First-principles data

gurimite (V₂Ba₃O₈), +0.75% uniaxial deformation along [11̄00] by PBEsol (remark: without LO-TO splitting) -> maximum zone-center phonon frequency (no LO-TO splitting) 861 1/cm
Mg₄CsAs₃ (#123) by r2SCAN -> B_0 30 GPa
PdPt₂Ir (#123) by r2SCAN -> ρ 19.17 g/cm^3, ⟨d_NN⟩ 2.731 Å, a-axis lattice constant 2.774 Å, cell parameter along the c axis 7.752 Å, ⟨d⟩ from the Ir site to its 12 NNs 2.736 Å
AuPdCa₂ (#225), (110)-plane biaxial strain: -0.5% by PET-OMat-S (machine-learned potential) (remark: without LO-TO splitting) -> maximum zone-center phonon frequency (no LO-TO splitting) 205 1/cm
TaYO₄ (#36) by PBEsol -> theoretical minimum vertical band gap 3.797 eV; vs expt.: TaYO4 (C2/c): optical gap 5.0 eV (single crystal, absorption edge from Tauc plots of polarized transmittance)
HfRh2Zn (Immm) by LDA -> DOS near E_F (about ±0.4 eV) 0.273 states/eV per atom
W2P3 (P63/mmc) by HSE06+D3(BJ) (remark: without LO-TO splitting) -> maximum zone-center phonon frequency (no LO-TO splitting) 433 1/cm
Zr5Ru (Cmmm) by HISS -> volume 21 Å³/atom
PtAgKF₆ (#149) by PBEsol -> G_Hill 8.13 GPa, aggregate Young's modulus Y (VRH) 21.79 GPa, elastic stiffness constant C11 49.57 GPa, elastic stiffness constant C12 34.84 GPa, elastic stiffness constant C13 15.19 GPa
Cu₅Sc (#216) by r2SCAN -> electron-phonon coupling strength λ 0.407, electronic mean free path ℓ at 300 K 5.907 nm
Ga₄P₂AsSb (#156) by SG4 -> min. optical phonon freq. at Γ (imag. as negative) 38.76 1/cm
TiCoBi (F-43m) by PBEsol (remark: without LO-TO splitting) -> maximum zone-center phonon frequency (no LO-TO splitting) 241 1/cm
Mg₂BaGe₂ (#139), at the lattice parameters of BaMg₂Au₂ by PBEsol -> (ρλ)_c 12.57 10⁻¹⁶ Ω m²
PbSiS4 (I-4) by DSH -> theoretical band-gap energy 2.3 eV
Pd₂CaSrSi₂ (#99) by r2SCAN -> (ρλ)_c 37.69 10⁻¹⁶ Ω m²
Ga₂Mo₃HfC₂ (#156) by PBEsol -> DOS near E_F (about ±0.2 eV) 0.451 states/eV per atom, G_Hill 110.5 GPa, aggregate Young's modulus Y (VRH) 279.0 GPa, elastic stiffness constant C11 325.4 GPa, elastic stiffness constant C12 110.0 GPa, elastic stiffness constant C13 149.2 GPa